Simulation summary

According to GGA-PBEsol, Sn_{Ga} in Ga₄AsN₃ (P4̄3m) (1 in 16) has a unit-cell parameter a of 4.827 angstrom, an average of the 4 shortest interatomic distances from the doping site of 2.218 angstrom and a relative change in volume per atom of 1.791 %. At the PET-MAD-S 1.6 (machine-learned potential) level, the (101̄0) surface plane of 1T-PtTe₂ (7.0 Å film) shows a surface energy σ of 0.46 J/m². According to DFT-LDA, a sheet of In2SeS (R3m) (4 layers) (remark: doubtful) has an electron affinity (EA) of 5.53 eV. According to HSE, the (010) surface of Sb4S3Te3 (Cm) (8.2 Å film) has an electron affinity (EA) of 3.94 eV. At the GGA-PBE level, the (010) surface plane of Ga₅AlAs₆ (Cm) (18.3 Å film) shows an electron affinity (EA) of 4.15 eV. According to PET-OMAD-S (machine-learned potential), HgZnSeTe (P3m1) has a heat of formation of -0.29 eV per atom. At the MACE-MPA-0 (machine-learned potential) level, AgCu3O2 (R-3m) (remark: without LO-TO splitting) shows a highest-frequency Γ mode without LO–TO splitting of 587 cm⁻¹. At the DFT-LDA level, V_{Na}⁰ in NaAg₂ (Fd3̄m) (24-atom cell, Na-rich) (remark: doubtful: it includes the strain energy of another functional's geometry) shows a formation enthalpy of 1.64 eV. According to GGA-PBE, the (100) surface plane of MoPt (Pmma) (11.2 Å film) has a mean NN distance of 2.697 angstrom, a slab thickness between the outermost nuclei of 8.950 angstrom and a shortest interatomic distance of 2.655 angstrom. According to GGA-PBEsol, the (001) surface of B20 NiSi (P213) (11.2 Å film) has an electron work function of 4.78 eV. Experiment gives NiSi (Pnma) a work function of 4.82 eV. At the GGA-PBEsol level, LaCoAl₄ (Pmma) shows a heat of formation of -0.52 eV per atom. At the r2SCAN+rVV10 level, a nanosheet of TlI (Cmcm) (2 layers) shows a computed bandgap of 2.71 eV. In the lab, bulk TlI (Cmcm) shows a band gap of 2.87 eV (single crystal, 2 K, polarised reflectance).